Calculated properties

DFT (PBEsol) gives Ni2GeSi [Pmc21] (+3% biaxial strain in the (010) plane, other dimensions held) a DOS near E_F (about ±0.2 eV) of 0.284 states/eV per atom and a half-trace of the in-plane stress tensor (compression negative) of 10.26 GPa.
DFT (PBE) gives VZrSi2 [No. 47] (at the lattice parameters of TiVSi2) a DOS near E_F (about ±0.2 eV) of 0.656 states/eV per atom, a mean Fermi velocity ⟨v_F⟩ of 4.074 10⁵ m/s, a shear modulus (VRH average) of 80.34 GPa, an aggregate Young's modulus Y (VRH) of 214.0 GPa, a Poisson's ratio (Hill) of 0.332 and a longitudinal sound speed in the polycrystalline material of 7.308 km s⁻¹.
LDA (VWN)+SOC predicts that AlB2-type HfB2 [P6/mmm] has a DOS near E_F (about ±0.2 eV) of 0.099 states/eV per atom.
DFT (PBEsol) gives TiSiC2 [Pmm2] (on the lattice of PbSiC2) a DOS near E_F (about ±0.2 eV) of 0.674 states/eV per atom and a mean Fermi velocity ⟨v_F⟩ of 2.832 10⁵ m/s.
revTPSS predicts that Mo3Sb2 [No. 166] (9 GPa) has a DOS near E_F (about ±0.2 eV) of 0.751 states/eV per atom.
optB88-vdW predicts that GeSi2C2Sn [No. 44] (uniaxially strained by +1% along [010], zero transverse strain) has a DOS near E_F (about ±0.2 eV) of 0.269 states/eV per atom.
SCAN predicts that GaN [Fm-3m] (on the lattice of ScN) has a DOS near E_F (about ±0.2 eV) of 0.173 states/eV per atom and a mean Fermi velocity ⟨v_F⟩ of 2.683 10⁵ m/s.
DFT (PBE) predicts that face-centered cubic elemental lithium has a DOS near E_F (about ±0.2 eV) of 0.496 states/eV per atom, a mean Fermi velocity ⟨v_F⟩ of 7.968 10⁵ m/s, a Drude plasma energy ħω_p averaged over directions of 6.650 eV and a ρ_0λ averaged over transport directions of 9.380 10⁻¹⁶ Ω m². Measurements on Li (Im-3m) find a plasma energy of 6.4 eV (by fitting optical data).
SCAN predicts that SnGe [No. 69] (+3.6% shear deformation between [100] and [010]) has a DOS near E_F (about ±0.2 eV) of 0.380 states/eV per atom and a mean Fermi velocity ⟨v_F⟩ of 9.021 10⁵ m/s.
DFT (LDA) gives Pd6GeSi2 [No. 189] a DOS near E_F (about ±0.2 eV) of 0.197 states/eV per atom.
DFT (PBE) predicts that AlPt2Co [No. 156] (10 GPa) has a DOS near E_F (about ±0.2 eV) of 0.948 states/eV per atom, a mean Fermi velocity ⟨v_F⟩ of 3.152 10⁵ m/s, a spin polarisation near the Fermi level of -39.50 % and a highest spin magnetic moment among all atomic sites of 1.115 μB.
DFT (PBEsol) predicts that HfVSe4 [Cmmm] (+3% uniaxial strain along [100], other dimensions held) has a DOS near E_F (about ±0.2 eV) of 0.660 states/eV per atom, a spin polarisation near the Fermi level of 84.67 %, a highest spin magnetic moment among all atomic sites of 1.225 μB, an E_strained − E_unstrained of 10.21 meV per atom and a uniaxial normal stress (compression negative) of 4.560 GPa.